Relaxed structures from a DFT study of interstitial F in GaAs (F-43m)

They can include metastable forms, forms that only their symmetry keeps from distorting, and reference structures, such as a clean host or a free molecule. Many lattices were held, and may come from another functional.

A supercell with the defect (32 As, 1 F and 32 Ga atoms, charge +1), relaxed in r2SCAN:
65
Lattice="0 11.3437 0 -11.3437 0 0 0 0 11.3437" pbc="T T T"
Ga -0.012 0.029 0.005
Ga -2.838 2.844 0.01
Ga -0.03 5.701 0.013
Ga -8.514 8.521 0.001
Ga -2.796 8.46 0.023
Ga -8.874 3.148 0.363
As -4.259 1.418 1.407
As -1.446 4.275 1.433
As -9.933 7.105 1.42
As -4.271 7.097 1.429
As -1.413 9.929 1.414
As -7.102 9.961 1.395
As -7.082 4.305 1.467
As -10.08 1.441 1.565
Ga -8.518 0.029 2.84
Ga -5.689 2.813 2.843
Ga -5.691 8.533 2.822
Ga -0.01 8.514 2.84
Ga -2.839 11.342 2.829
Ga -0.118 2.876 2.948
Ga -8.527 5.706 2.865
Ga -2.862 5.681 2.851
As -7.089 7.096 4.239
As -9.926 9.928 4.243
As -4.25 9.921 4.239
As -7.103 1.421 4.265
As -1.48 1.404 4.31
As -4.27 4.238 4.252
As -9.947 4.276 4.276
As -1.425 7.09 4.255
Ga -8.535 8.464 5.631
Ga -5.674 11.327 5.642
Ga -8.523 2.844 5.668
Ga -2.871 2.836 5.701
Ga -5.676 5.676 5.652
Ga -0.021 5.682 5.693
Ga -2.835 8.507 5.666
Ga -11.342 11.341 5.668
As -7.061 9.831 7.002
As -9.922 1.418 7.087
As -4.273 1.383 7.104
As -1.424 4.238 7.101
As -7.117 4.283 7.076
As -9.942 7.097 7.102
As -4.24 7.066 7.07
As -1.407 9.921 7.079
Ga -5.614 2.949 8.446
Ga -8.515 11.212 8.352
Ga -0.014 2.812 8.517
Ga -8.507 5.702 8.516
Ga -2.822 5.676 8.508
Ga -11.335 8.532 8.522
Ga -5.655 8.466 8.485
Ga -2.811 11.326 8.503
As -6.727 1.066 9.56
As -1.436 1.421 9.933
As -9.975 4.298 9.909
As -4.246 4.284 9.949
As -7.097 7.109 9.927
As -1.404 7.092 9.92
As -4.165 9.824 9.89
As -9.909 9.962 9.935
F -7.969 1.647 10.847
Ga -5.687 5.703 11.339
Ga -5.514 11.204 11.342

A supercell with the defect (108 As, 1 F and 108 Ga atoms, charge +1), relaxed in r2SCAN:
217
Lattice="0 17.0155 0 -17.0155 0 0 0 0 17.0155" pbc="T T T"
Ga -2.849 2.846 0.013
Ga -5.675 5.675 0.004
Ga -0.11 5.779 0.04
Ga -14.192 8.518 0.013
Ga -8.509 8.504 0
Ga -2.876 8.546 0.014
Ga -11.343 11.338 0.003
Ga -0.006 11.343 0.005
Ga -5.682 11.352 0.005
Ga -14.178 14.162 -0.001
Ga -8.495 14.164 0.004
Ga -2.835 14.178 0.002
Ga -5.669 17.012 0.003
Ga -11.259 16.927 0.092
Ga -14.547 3.201 0.34
As -9.917 1.434 1.439
As -4.258 1.417 1.424
As -7.089 4.251 1.422
As -1.447 4.27 1.441
As -15.617 7.117 1.442
As -9.93 7.078 1.413
As -4.268 7.098 1.426
As -12.764 9.927 1.424
As -7.097 9.926 1.419
As -1.43 9.937 1.427
As -15.598 12.757 1.423
As -9.932 12.764 1.418
As -4.259 12.766 1.419
As -12.781 15.583 1.44
As -7.096 15.601 1.418
As -1.41 15.598 1.415
As -15.663 1.407 1.49
As -12.755 4.318 1.491
Ga -5.672 2.835 2.844
Ga -8.51 5.669 2.836
Ga -11.344 8.505 2.832
Ga -5.683 8.513 2.843
Ga -14.182 11.341 2.844
Ga -8.511 11.344 2.836
Ga -2.844 11.352 2.844
Ga -5.676 14.18 2.836
Ga 0 14.178 2.838
Ga -2.837 17.014 2.834
Ga -14.173 0.008 2.87
Ga -11.355 2.827 2.87
Ga -0.059 2.852 2.895
Ga -14.2 5.729 2.895
Ga -2.86 5.686 2.858
Ga -0.017 8.53 2.859
Ga -11.343 14.17 2.854
Ga -8.502 17.013 2.854
As -9.927 9.922 4.249
As -4.254 15.596 4.249
As -12.766 1.419 4.283
As -7.087 1.419 4.263
As -1.447 1.412 4.283
As -15.611 4.264 4.274
As -9.928 4.255 4.26
As -4.267 4.256 4.268
As -12.759 7.117 4.284
As -7.098 7.089 4.256
As -1.428 7.096 4.267
As -15.604 9.936 4.269
As -4.259 9.927 4.258
As -12.766 12.755 4.264
As -7.09 12.758 4.25
As -1.421 12.766 4.258
As -15.603 15.596 4.26
As -9.926 15.595 4.261
Ga -5.663 -0.002 5.672
Ga -0.003 0 5.681
Ga -14.191 2.845 5.69
Ga -8.506 2.837 5.677
Ga -2.848 2.843 5.689
Ga -11.346 5.672 5.681
Ga -5.682 5.677 5.68
Ga -0.013 5.682 5.69
Ga -14.19 8.519 5.69
Ga -8.511 8.508 5.672
Ga -2.844 8.513 5.682
Ga -11.343 11.332 5.672
Ga -5.674 11.343 5.674
Ga -0.008 11.352 5.682
Ga -14.183 14.175 5.678
Ga -8.502 14.172 5.67
Ga -2.839 14.181 5.673
Ga -11.338 17.008 5.687
As -15.602 1.416 7.098
As -9.921 1.416 7.093
As -4.246 1.412 7.094
As -12.763 4.255 7.098
As -7.093 4.254 7.096
As -1.421 4.254 7.103
As -15.601 7.091 7.103
As -9.926 7.089 7.091
As -4.257 7.089 7.096
As -12.759 9.917 7.095
As -7.089 9.921 7.089
As -1.42 9.926 7.097
As -9.919 12.748 7.081
As -15.602 12.762 7.098
As -4.252 12.758 7.089
As -12.763 15.59 7.094
As -7.079 15.589 7.081
As -1.421 15.595 7.092
Ga -2.828 -0.001 8.514
Ga -11.339 2.835 8.507
Ga -5.653 2.84 8.494
Ga -0.001 2.835 8.517
Ga -14.181 5.671 8.517
Ga -8.51 5.675 8.509
Ga -2.837 5.674 8.516
Ga -11.343 8.498 8.514
Ga -5.673 8.507 8.51
Ga -0.004 8.507 8.516
Ga -14.185 11.324 8.496
Ga -8.504 11.335 8.506
Ga -2.837 11.343 8.511
Ga -11.338 14.162 8.491
Ga -5.665 14.175 8.506
Ga -0.006 14.181 8.51
Ga -14.181 17.009 8.508
Ga -8.491 17.009 8.492
As -12.757 1.411 9.921
As -7.054 1.407 9.892
As -1.411 1.416 9.938
As -15.594 4.247 9.936
As -9.926 4.256 9.926
As -4.25 4.252 9.931
As -12.762 7.081 9.937
As -7.089 7.086 9.927
As -1.416 7.085 9.934
As -15.599 9.92 9.931
As -9.921 9.914 9.924
As -4.252 9.921 9.927
As -12.752 12.725 9.895
As -7.081 12.751 9.92
As -1.417 12.758 9.928
As -15.602 15.597 9.928
As -9.904 15.574 9.896
As -4.245 15.591 9.924
Ga -14.17 2.825 11.343
Ga -8.445 2.847 11.279
Ga -2.832 2.836 11.348
Ga -5.667 5.674 11.343
Ga -14.181 8.502 11.348
Ga -8.505 8.501 11.344
Ga -2.835 8.505 11.346
Ga -11.341 11.327 11.337
Ga -5.667 11.337 11.343
Ga -0.004 11.338 11.344
Ga -14.192 14.118 11.282
Ga -8.496 14.167 11.334
Ga -2.83 14.176 11.344
Ga -11.321 16.992 11.292
Ga -5.657 17.012 11.336
Ga -17.009 0.003 11.36
Ga -17.013 5.667 11.351
Ga -11.347 5.664 11.358
As -9.823 1.377 12.656
As -9.909 12.738 12.748
As -12.722 15.498 12.662
As -7.067 15.578 12.747
As -15.576 1.422 12.789
As -4.251 1.416 12.762
As -12.765 4.23 12.786
As -1.411 4.248 12.772
As -7.083 4.253 12.758
As -15.593 7.08 12.772
As -9.927 7.084 12.767
As -4.253 7.087 12.762
As -12.762 9.921 12.762
As -7.085 9.916 12.76
As -1.417 9.922 12.762
As -15.599 12.754 12.76
As -4.246 12.754 12.76
As -1.415 15.596 12.768
Ga -11.178 2.835 14.034
Ga -14.184 16.852 14.041
Ga -5.667 2.836 14.176
Ga -0.009 2.833 14.212
Ga -14.177 5.676 14.21
Ga -8.504 5.67 14.177
Ga -2.841 5.67 14.182
Ga -11.34 8.51 14.179
Ga -5.672 8.503 14.18
Ga 0 8.51 14.182
Ga -14.182 11.336 14.177
Ga -8.5 11.329 14.178
Ga -2.833 11.341 14.18
Ga -11.334 14.134 14.161
Ga -5.659 14.169 14.178
Ga -0.001 14.173 14.18
Ga -8.465 17.003 14.159
Ga -2.841 17.01 14.179
As -12.382 1.039 15.231
As -7.082 1.413 15.595
As -1.437 1.421 15.607
As -9.924 4.238 15.599
As -4.259 4.256 15.601
As -15.734 4.388 15.623
As -12.768 7.105 15.606
As -7.092 7.086 15.599
As -1.479 7.148 15.594
As -15.603 9.928 15.601
As -9.925 9.923 15.6
As -4.276 9.944 15.595
As -12.76 12.751 15.596
As -7.091 12.759 15.59
As -1.418 12.76 15.601
As -15.587 15.592 15.602
As -9.905 15.574 15.562
As -4.254 15.594 15.601
F -13.611 2.301 15.894
Ga -0.011 0.009 17.001
Ga -8.493 2.831 17.013
Ga -11.356 5.679 16.998

A supercell with the defect (32 As, 1 F and 32 Ga atoms, charge +1), relaxed in HSE06 with r2SCAN's correction to the forces for the k-mesh:
65
Lattice="0 11.3332 0 -11.3332 0 0 0 0 11.3332" pbc="T T T"
Ga -0.004 0.027 0.002
Ga -2.829 2.839 0.01
Ga -0.032 5.704 0.016
Ga -8.5 8.51 0.002
Ga -2.792 8.457 0.021
Ga -5.506 11.193 0.005
Ga -8.865 3.162 0.367
As -4.248 1.417 1.407
As -1.437 4.269 1.431
As -9.918 7.099 1.42
As -4.258 7.089 1.425
As -7.089 9.947 1.396
As -1.404 9.92 1.411
As -7.067 4.308 1.471
As -10.053 1.438 1.555
Ga -8.501 0.026 2.839
Ga -5.677 2.811 2.842
Ga -2.852 5.675 2.848
Ga -5.677 8.52 2.821
Ga -0.004 8.507 2.838
Ga -2.828 11.33 2.826
Ga -0.103 2.87 2.938
Ga -8.514 5.704 2.867
As -4.259 4.235 4.249
As -7.073 7.089 4.237
As -9.91 9.92 4.239
As -4.237 9.91 4.233
As -7.087 1.419 4.261
As -1.464 1.403 4.299
As -9.93 4.269 4.272
As -1.416 7.083 4.25
Ga -8.52 8.456 5.626
Ga -5.658 11.315 5.635
Ga -8.508 2.839 5.664
Ga -2.854 2.833 5.688
Ga -5.666 5.667 5.651
Ga -0.014 5.675 5.687
Ga -2.826 8.497 5.661
Ga -11.324 11.33 5.664
As -7.044 9.821 6.992
As -9.905 1.417 7.082
As -4.25 1.382 7.086
As -1.414 4.235 7.093
As -7.102 4.273 7.072
As -9.923 7.088 7.093
As -4.229 7.058 7.064
As -1.398 9.909 7.072
Ga -8.502 11.193 8.34
Ga -5.591 2.934 8.427
Ga -0.007 2.811 8.511
Ga -8.492 5.694 8.509
Ga -2.816 5.667 8.501
Ga -11.319 8.52 8.512
Ga -5.644 8.458 8.477
Ga -2.8 11.315 8.493
As -6.712 1.058 9.547
As -1.427 1.419 9.922
As -9.97 4.307 9.902
As -4.237 4.274 9.938
As -7.083 7.102 9.917
As -1.402 7.089 9.908
As -4.159 9.821 9.878
As -9.894 9.948 9.923
F -7.95 1.699 10.782
Ga -5.674 5.695 11.327

A supercell with the defect (32 As, 1 F and 32 Ga atoms, charge +1), relaxed in PBEsol with r2SCAN's correction to the forces for the k-mesh:
65
Lattice="0 11.3667 0 -11.3667 0 0 0 0 11.3667" pbc="T T T"
Ga -0.001 0.031 0.004
Ga -2.835 2.851 0.011
Ga -0.018 5.711 0.011
Ga -8.524 8.539 0
Ga -2.793 8.474 0.027
Ga -8.884 3.148 0.361
As -4.257 1.423 1.409
As -1.439 4.288 1.434
As -9.944 7.119 1.42
As -4.272 7.114 1.435
As -1.404 9.95 1.414
As -7.11 9.985 1.395
As -7.08 4.311 1.463
As -10.099 1.443 1.576
Ga -8.528 0.03 2.844
Ga -2.834 -0.001 2.831
Ga -5.692 2.816 2.849
Ga -0.002 8.53 2.845
Ga -5.697 8.556 2.827
Ga -8.535 5.712 2.862
Ga -2.861 5.693 2.858
Ga -0.118 2.887 2.961
As -7.094 7.109 4.24
As -9.939 9.949 4.247
As -4.248 9.945 4.245
As -7.11 1.424 4.274
As -1.481 1.407 4.324
As -4.27 4.244 4.261
As -9.958 4.288 4.282
As -1.419 7.106 4.262
Ga -8.55 8.475 5.636
Ga -11.355 -0.001 5.678
Ga -2.88 2.837 5.722
Ga -8.534 2.851 5.677
Ga -5.678 5.689 5.659
Ga -0.015 5.693 5.704
Ga -2.833 8.527 5.676
Ga -5.679 11.349 5.654
As -7.065 9.842 7.007
As -9.932 1.423 7.099
As -4.287 1.382 7.131
As -1.418 4.244 7.112
As -7.126 4.3 7.083
As -9.958 7.113 7.116
As -4.237 7.081 7.081
As -1.401 9.944 7.091
Ga -8.519 11.233 8.362
Ga -0.007 2.816 8.534
Ga -5.626 2.97 8.47
Ga -8.517 5.717 8.531
Ga -2.816 5.689 8.521
Ga -5.658 8.482 8.5
Ga -11.35 8.556 8.54
Ga -2.81 11.348 8.522
As -6.723 1.067 9.567
As -9.986 4.309 9.922
As -7.103 7.127 9.945
As -1.396 7.109 9.937
As -4.164 9.841 9.908
As -1.432 1.424 9.952
As -4.239 4.3 9.97
As -9.919 9.986 9.953
F -8.012 1.607 10.863
Ga -5.688 5.718 11.36
Ga -5.517 11.231 11.363
